Simulation summary

Compound; Symmetry; Case; observed; Method; Remark; Result
Ti2TaW3 intermetallic; Cmmm, No. 65; -; -; revTPSS; -; average DOS within approximately ±0.2 eV of the Fermi level 1.317 states/eV per atom
rubidium iridium fluoride RbIrF6; R-3m, No. 166; -; -; DFT (PBEsol); -; cell volume per atom 16.7 A^3/atom
BaCaGe2O6; Fm-3m, No. 225; -; -; DFT (PBEsol); without LO-TO splitting; highest Γ-point phonon frequency 762 cm^-1
Bi2InSe4Cl; C2/m, No. 12; -; -; DFT (r2SCAN); doubtful: it relaxed to a cell whose proportions differ from the given one's by over 8%; electron effective mass m* 0.28 m_e
La2Sc2InN5; R3m; -; -; DFT (PBEsol); -; computed band-gap energy 0.54 eV
magnesium cadmium zinc oxide MgCd3Zn2O6; P3m1, No. 156; -; -; DFT (r2SCAN); without LO-TO splitting; highest Γ-point phonon frequency 617 cm^-1
Cu2ZnSiSe2Te2; Fmm2; -; -; LMBJ; -; computed band-gap energy 0.70 eV
In2Al2AsBi3; P3m1, No. 156; -; -; PET-OMAD-S (machine-learned potential); -; compression modulus 42 GPa
HfGe4SiN8; R3m, No. 160; -; -; HISS; -; computed minimum direct energy gap 3.386 eV
ScSH; P-6m2, No. 187; -; -; DFT (LDA); -; formation energy from the elements -1.66 eV per atom
hafnium nitride Hf4N; Pm-3m, No. 221; -1.5% uniaxial strain along [001]; -; DFT (r2SCAN); -; cell volume per atom 18.1 A^3/atom
scandium sodium sulfide ScNaS2; R-3m, No. 166; -; -; RPA@r2SCAN; -; formation energy from the elements -1.81 eV per atom
ZrZnInAl intermetallic; Pmmm, No. 47; -; -; DFT (r2SCAN); -; "cell length a 4.131 Å; b-axis lattice constant 4.171 Å; lattice parameter c 4.257 Å; density 6.755 g cm⁻³; nearest-neighbor distance averaged over all atoms 2.935 Å"
B2NP; P-4m2, No. 115; -; -; DFT (PBEsol); -; minimum optical phonon frequency ω_min at the Γ point (imaginary modes negative) 401.7 cm^-1
B1 CdS; -; -; CdS (F-43m): volume 24.81 Å³/atom (diffraction); DFT (PBEsol); -; cell volume per atom 19.7 A^3/atom
LiScAuAl; F-43m; -; -; DFT (PBEsol); -; formation energy from the elements -0.68 eV per atom
TiRu5Al4 intermetallic; P4/mmm, No. 123; -; -; PET-MAD-S 1.6 (machine-learned potential); -; minimum optical phonon frequency ω_min at the Γ point (imaginary modes negative) 74.93 cm^-1
copper germanide Cu2Ge; Fm-3m, No. 225; -; -; DFT (PBEsol); -; "average DOS within approximately ±0.2 eV of the Fermi level 0.377 states/eV per atom; mean magnitude of the group velocity on the Fermi surface 10.49 10⁵ m/s"
Ga3BN2P2; P-4m2, No. 115; -; -; hybrid DFT (HSE06); -; compression modulus 152 GPa
Zr4Cu3PdAl4 intermetallic; P2/m, No. 10; -; -; DFT (PBEsol); -; compression modulus 134 GPa
ZrSn2S4Se2; P3m1, No. 156; -; -; r2SCAN+D3(BJ); -; cell volume per atom 23.9 A^3/atom
SrMgZnGa2 intermetallic; I-4m2, No. 119; -; -; vdW-DF3-opt1; -; cell volume per atom 21.3 A^3/atom
La2AuAg3 intermetallic; Pmm2, No. 25; at 4 GPa; -; vdW-DF-cx; -; cell volume per atom 21.9 A^3/atom
SnHgS2; C2; -; -; DFT (PBEsol); -; "Hill-averaged shear modulus GH 16.25 GPa; Hill Young's modulus EH 42.52 GPa; Poisson's ratio (Voigt–Reuss–Hill average) 0.308; polycrystalline longitudinal sound velocity 2.955 km s⁻¹; transverse wave speed cT in a polycrystalline solid 1.556 km s⁻¹; ΘD (elastic) 180.3 K"